With r2SCAN meta-GGA, we obtain for Si2GeO6 (space group No. 5) a cell volume per atom of 13 Å³/atom.

With DFT (PBE), we obtain for Zr4Ni3PdSn4 (space group No. 215) a cell volume per atom of 20 Å³/atom.

Calculations on B1 niobium carbide with DFT (PBEsol) yield a cell volume per atom of 11 Å³/atom. When it is measured, the volume is 11.16 Å³/atom (diffraction).

Calculations on ordered Zr0.5Ti0.5O2 (space group No. 88) with rigid-ion Morse (force field) yield a cell volume per atom of 11 Å³/atom.

With rigid-ion Morse (force field), we obtain for ordered Ba0.75Sr0.25ZrO3 (space group No. 229) a cell volume per atom of 15 Å³/atom.

With r2SCAN meta-GGA, we obtain for In2Al3P5 (space group Imm2) a cell volume per atom of 22 Å³/atom.

With MEAM (force field), we obtain for CoFe (space group No. 65) a cell volume per atom of 11 Å³/atom. Measurements on CoFe (Pm-3m) find a volume of 11.66 Å³/atom (diffraction).

With DFT (PBEsol), we obtain for AgInSe2 (silver indium selenide) (space group No. 156) a cell volume per atom of 28 Å³/atom. Experimentally, AgInSe2 (I-42d) has a volume of 27.27 Å³/atom (diffraction).

With DFT-LDA, we obtain for Pd2HgCoO4 (space group No. 12) a cell volume per atom of 12 Å³/atom.

With r2SCAN meta-GGA, we obtain for CaRuO3 (space group Pnma) a cell volume per atom of 11 Å³/atom. Experimentally, it has a volume of 11.29 Å³/atom (diffraction).

Calculations on Sn4TeS3Se4 (space group P3m1) with CHGNet 0.3.0+D3(BJ) (machine-learned potential) yield a cell volume per atom of 24 Å³/atom.

With optB88-vdW, we obtain for ordered W0.5Mo0.5O2Br2 (space group No. 6) a cell volume per atom of 25 Å³/atom.

With DFT (PBEsol), we obtain for Re2N (space group No. 194) a cell volume per atom of 11 Å³/atom.

With PET-OMAD-S (machine-learned potential), we obtain for ordered Ge0.75Si0.25 (space group No. 166) a cell volume per atom of 22 Å³/atom.

With WC, we obtain for L12 Cu3Au (space group Pm-3m) a cell volume per atom of 13 Å³/atom. Experiment gives it a volume of 13.08 Å³/atom (diffraction).

With DFT (PBEsol), we obtain for fluorite-type PtGa2 (space group Fm-3m) a cell volume per atom of 17 Å³/atom. In the lab, PtGa2 (Fm-3m) shows a volume of 17.21 Å³/atom (diffraction).